Simulation summary

* ThGe2 [Cmcm, orthorhombic]: r2SCAN ΔEf -0.7 eV/atom
* VTi5C6 [C2/m, monoclinic]: r2SCAN phonon-limited resistivity at 300 K along the most conductive direction (r2SCAN) 20.52 micro-ohm cm
* Al2GaP3 [Cc, monoclinic], temperature: 300: Boltzmann equation in PET-MAD, on a structure that the potential relaxed and DFT didn't four-phonon scattering rate normalized to the total rate for heat-carrying phonons at 300 K (BTE with MLP force constants) 5.3 %, phonon mean-free-path at a normalised accumulated thermal conductivity of 0.5 at 300 K (Peierls–Boltzmann equation, ML interatomic potential) 338.2 nm, MLIP lattice thermal conductivity in the a direction at 300 K from the phonon BTE 35.55 W m⁻¹ K⁻¹, MLIP-based phonon thermal conductivity in the b direction at 300 K from Boltzmann transport theory 28.96 W m⁻¹ K⁻¹, phonon thermal conductivity along the c axis at 300 K from the BTE with an ML potential 37.91 W m⁻¹ K⁻¹
* AlCo5Sc12 [Immm, orthorhombic], wavelength: 633, thickness: 10: PBEsol average 400–700 nm optical absorption per particle volume for a small spherical nanoparticle in water 15.1 μm² per μm³, average 700–1350 nm optical absorption per particle volume for a small spherical nanoparticle in water 4.5 μm² per μm³, mean interband contribution to Im ε between 800 and 2500 nm 42.6
* InCdBa [C2/m, monoclinic]: r2SCAN phonon-limited resistivity at 300 K along the most conductive direction (r2SCAN) 54.70 micro-ohm cm
* LaMg2Ni9 [R-3m]: r2SCAN D_calc 7.39 g/cc, energy relative to the most stable decomposition products 8 meV per atom, cohesive energy of the solid 4.30 eV/atom, DOS at EF 0.67 per eV per atom; vs expt.: density 7.11 g/cm³
* HfRh3 [Pm-3m], (111) surface: r2SCAN γ_surf 2.3 J m⁻²
* Rh3Te2 [Cmcm, orthorhombic]: r2SCAN D_calc 10.39 g/cc, energy relative to the most stable decomposition products 36 meV per atom, cohesive energy of the solid 4.44 eV/atom, DOS at EF 0.63 per eV per atom
* HfScSi2 [Amm2, orthorhombic]: r2SCAN bulk modulus B 132 GPa
* ZnTeO4 [P2/c]: strained cells' levels (r²SCAN, without spin-orbit coupling) electron DP constant 6.6 eV
* Ba4SbCl5 [Immm, orthorhombic]: HSEsol ΔEf -2.4 eV/atom
* (101) Cu2NaPSe4 surface [I-42m, tetragonal]: r2SCAN ionisation energy 4.2 eV
* MoF3 [R-3c, rhombohedral]: r2SCAN volume per atom 14 Å^3/atom; vs expt.: volume 14.10 Å³/atom (diffraction)
* AuSiP [R3m, rhombohedral]: r²SCAN+rVV10 ΔEf -0.2 eV/atom
* spinel In2ZnO4 [Fd-3m, cubic]: r2SCAN strongest IR peak position 362 cm-1, IR intensity of the strongest mode 3401 km/mol per formula unit, total integrated infrared absorption intensity per unit volume 46.73 km/mol per Å³, fraction of the total IR intensity in the strongest line 82 %, ω_max(Γ) without LO-TO splitting 596 cm-1
* Pb2AuRb [Cmcm, orthorhombic]: Eliashberg theory (on r²SCAN's linear response, with PBEsol's spin-orbit correction) linear specific heat coefficient γel (r2SCAN, incl. any SOC correction) 4.63 mJ/(mol K²), anisotropic Eliashberg Tc (r2SCAN, with any spin-orbit correction) 0.6 K, EPC constant λ 0.525, isotropic Eliashberg Tc (r2SCAN, SOC-corrected where applicable) 0.5 K, defect-free London length λL calculated with r2SCAN, including the spin-orbit correction if any 91 nm, r2SCAN superconducting coherence length in the clean limit, including any spin-orbit correction 891 nm
* (100) Pt3Ta surface [Pmmn, orthorhombic]: r2SCAN WF 5.1 eV
* GaP: r2SCAN ΔEf -0.5 eV/atom; vs expt.: formation enthalpy -100.2 kJ/mol (zincblende, 298 K)
* SnSi2O6 [C2/c, monoclinic]: r2SCAN bulk modulus B 95 GPa
* Hg2CuBS4 [I-4, tetragonal]: a model fitted to full electron-phonon transport (PBEsol, on bands fitted to HSE06's) maximum n-type power factor (direction-averaged, from a model fitted to full matrix elements) 7.5 μW/(cm K²)
* W4Ti [C2/m, monoclinic]: r²SCAN, with independent particles thin-film extinction coefficient (k) at λ = 193 nm 3.38, index of refraction of the film at 193 nm 1.31, thickness needed to block 193 nm light to OD 3 32 nm
* Al2RhMn [I4/mmm, tetragonal]: r2SCAN ΔEf -0.7 eV/atom
* ZnCuKTe2 [I-4m2, tetragonal]: HSE06 calculated energy band gap 1.8 eV
* MoZrP [P-62m, hexagonal]: r2SCAN total magnetic moment per atom 0.0 Bohr magnetons per atom